First-principles data

[PBEsol] ZnBaSbF (#129): V/N = 23.3 Å³/atom; vs experiment: volume 24.08 Å³/atom (293 K, diffraction)
[r2SCAN] Al2RhTi (#123): ⟨ρλ⟩ (orientational average) = 10.04 10⁻¹⁶ Ω m², ρλ figure of merit for basal-plane transport = 8.835 10⁻¹⁶ Ω m², c-axis resistivity scaling figure of merit (ρ0λ) = 13.80 10⁻¹⁶ Ω m², Poisson's ratio νH in the Hill approximation = 0.300, polycrystalline longitudinal elastic wave velocity vl = 6.651 km/s, S-wave velocity of the polycrystalline material = 3.553 km/s